L12 TaIr3, substitutional W on the Ta site, 1 in 8 by r2SCAN+rVV10 (remark: doubtful: it includes the strain energy of another functional's geometry) => energy of substitution 1.72 eV
ordered PbS0.75Te0.25 (Pm), neutral Te on the S site (site 1 of 3), 32-atom cell, from the pure elements by r2SCAN+rVV10 => formation enthalpy 0.46 eV
zincblende aluminium arsenide (F-43m), (1 1 0)-oriented surface, 16.1 Å film by DFT-PBEsol => electron affinity 4.46 eV [observed: AlAs (zincblende, F-43m): electron affinity = 3.5 eV (298 K)]
wolframite indium orthotantalate (P2/c), substitutional Al on the In site, 1 in 8 by DFT-PBEsol => calculated maximum gap around the Fermi energy 3.651 eV, calculated HOMO-LUMO energy gap ΔEHL 3.651 eV
SrCaMg2Ag4 (Pmm2) by DFT-r2SCAN => average DOS within approximately ±0.4 eV of the Fermi level 0.446 states/eV per atom
ThIrBi, (110)-oriented film, about 7 Å thick by mBEEF => calculated bandgap energy 0.00 eV
ThPtIn (P-62m), (10-10) surface, 13.0 Å film by r2SCAN+SOC (remark: doubtful: it includes the strain energy of another functional's geometry) => surface energy 1.51 J/m2
β-trilithium tantalate (C2/c), substitutional Nb on the Ta site, 1 in 4 by DFT-HSE06 => calculated maximum gap around the Fermi energy 5.862 eV, calculated HOMO-LUMO energy gap ΔEHL 5.862 eV [observed: undoped Li3TaO4 (C2/c): smallest direct gap = 4.85 eV (diffuse reflectance)]